monoclinic calcium metavanadate in C2/m, -1% uniaxial strain parallel to [010]
functional: r2SCAN
a: 10.14 Å
lattice parameter b: 3.606 Å
unit cell dimension c: 7.183 Å
mass per unit volume: 3.089 g/cm3
average nearest-neighbor distance: 1.779 Å
shortest center-to-vertex distance in the Ca coordination polyhedron: 2.332 Å
measured: CaV2O6 (C2/m): a = 10.063, b = 3.674, c = 7.04 Å (powder, synchrotron X-ray diffraction, on the paper's own axes)

tetragonal PdNbTa in P4/nmm, -1.5% isotropic strain within the (001) plane
functional: r2SCAN
a: 3.241 Å
unit cell dimension c: 9.548 Å
mass per unit volume: 12.59 g/cm3
average nearest-neighbor distance: 2.732 Å
shortest center-to-vertex distance in the Nb coordination polyhedron: 2.800 Å
longest Nb–X distance (X = first-shell neighbor): 3.332 Å

monoclinic Ga$_{3}$In$_{2}$P$_{4}$Sb in Cm, -2.4% uniaxial strain parallel to [010]
functional: r2SCAN
a: 13.43 Å
lattice parameter b: 3.978 Å
unit cell dimension c: 10.02 Å
mass per unit volume: 4.825 g/cm3
average nearest-neighbor distance: 2.421 Å
shortest center-to-vertex distance in the P coordination polyhedron: 2.365 Å

cubic Ni$_{4}$RhTa in F$\bar{4}$3m, -2% isotropic strain within the (111) plane
functional: r2SCAN
a: 6.537 Å
mass per unit volume: 12.34 g/cm3
average nearest-neighbor distance: 2.416 Å
shortest center-to-vertex distance in the Ta coordination polyhedron: 2.679 Å
longest Ta–X distance (X = first-shell neighbor): 2.918 Å
strain perpendicular to the (111) plane: 1.696 %

triclinic C$_{8}$H$_{9}$NOS in P$\bar{1}$, at 1.5 gigapascals
functional: HSE06+D3
a: 5.525 Å
lattice parameter b: 7.978 Å
unit cell dimension c: 9.235 Å
mass per unit volume: 1.539 g/cm3
average nearest-neighbor distance: 1.145 Å
shortest center-to-vertex distance in the S coordination polyhedron: 1.662 Å

tetragonal Hf$_{2}$GeSiO$_{8}$ in P$\bar{4}$m2, +1% isotropic strain within the (001) plane
functional: PBEsol
a: 3.799 Å
unit cell dimension c: 9.857 Å
mass per unit volume: 6.838 g/cm3
average nearest-neighbor distance: 1.884 Å
shortest center-to-vertex distance in the Si coordination polyhedron: 1.732 Å
longest Si–X distance (X = first-shell neighbor): 1.919 Å

orthorhombic Bi$_{2}$SeO$_{6}$ in Ccce
functional: PBEsol
a: 5.704 Å
lattice parameter b: 15.24 Å
unit cell dimension c: 5.720 Å
mass per unit volume: 7.920 g/cm3
average nearest-neighbor distance: 1.962 Å

NiCo6Ge in P-6m2, +1.5% biaxial strain in the (0001) plane
functional: PBEsol
a: 5.034 Å
unit cell dimension c: 3.972 Å
mass per unit volume: 9.239 g/cm3
average nearest-neighbor distance: 2.458 Å
shortest center-to-vertex distance in the Co coordination polyhedron: 2.455 Å
longest Co–X distance (X = first-shell neighbor): 2.553 Å

α-CF4 in C2/c, at 1 GPa
functional: HSE06+D3
a: 8.276 Å
lattice parameter b: 4.133 Å
unit cell dimension c: 8.033 Å
mass per unit volume: 2.431 g/cm3
average nearest-neighbor distance: 1.325 Å
shortest center-to-vertex distance in the C coordination polyhedron: 1.324 Å
measured: CF4 (C2/c): a = 8.435, b = 4.32, c = 8.48 Å (diffraction, on the paper's own axes)

trigonal Cd$_{3}$SSe$_{2}$ in P3m1, +3.6% uniaxial strain parallel to [0001]
functional: r2SCAN
a: 4.235 Å
unit cell dimension c: 21.71 Å
mass per unit volume: 5.193 g/cm3
average nearest-neighbor distance: 2.616 Å
shortest center-to-vertex distance in the Se coordination polyhedron: 2.651 Å
longest Se–X distance (X = first-shell neighbor): 2.693 Å

Ta5Mn4Ni in P4/mmm, at 8 GPa
functional: r2SCAN
a: 3.022 Å
unit cell dimension c: 15.07 Å
mass per unit volume: 14.27 g/cm3
average nearest-neighbor distance: 2.609 Å
shortest center-to-vertex distance in the Ta coordination polyhedron: 2.598 Å
longest Ta–X distance (X = first-shell neighbor): 2.627 Å

tetragonal AlAg$_{7}$ in I4/mmm
functional: r2SCAN
a: 4.085 Å
unit cell dimension c: 16.28 Å
mass per unit volume: 9.560 g/cm3
average nearest-neighbor distance: 2.860 Å

monoclinic C$_{4}$H$_{9}$PO$_{4}$Se in Pc, at 2 gigapascals
functional: HSE06+D3
a: 6.886 Å
lattice parameter b: 5.005 Å
unit cell dimension c: 13.11 Å
mass per unit volume: 2.018 g/cm3
average nearest-neighbor distance: 1.250 Å
shortest center-to-vertex distance in the Se coordination polyhedron: 1.927 Å

orthorhombic indium monoantimonide in Pmna, -3% uniaxial strain parallel to [001]
functional: r2SCAN
a: 5.898 Å
lattice parameter b: 24.61 Å
unit cell dimension c: 3.064 Å
mass per unit volume: 7.066 g/cm3
average nearest-neighbor distance: 3.058 Å
shortest center-to-vertex distance in the Sb coordination polyhedron: 3.042 Å
measured: unstrained InSb (cubic, F-43m): density = 5.74 g/cm³ (at the melting point)

trigonal SnPb$_{3}$Mg$_{2}$S$_{6}$ in P3m1
functional: PBEsol
a: 3.969 Å
unit cell dimension c: 19.87 Å
mass per unit volume: 6.009 g/cm3
average nearest-neighbor distance: 2.800 Å

tetragonal Be$_{2}$GeSiAs$_{4}$ in I$\bar{4}$
functional: r2SCAN
a: 5.371 Å
unit cell dimension c: 10.75 Å
mass per unit volume: 4.480 g/cm3
average nearest-neighbor distance: 2.292 Å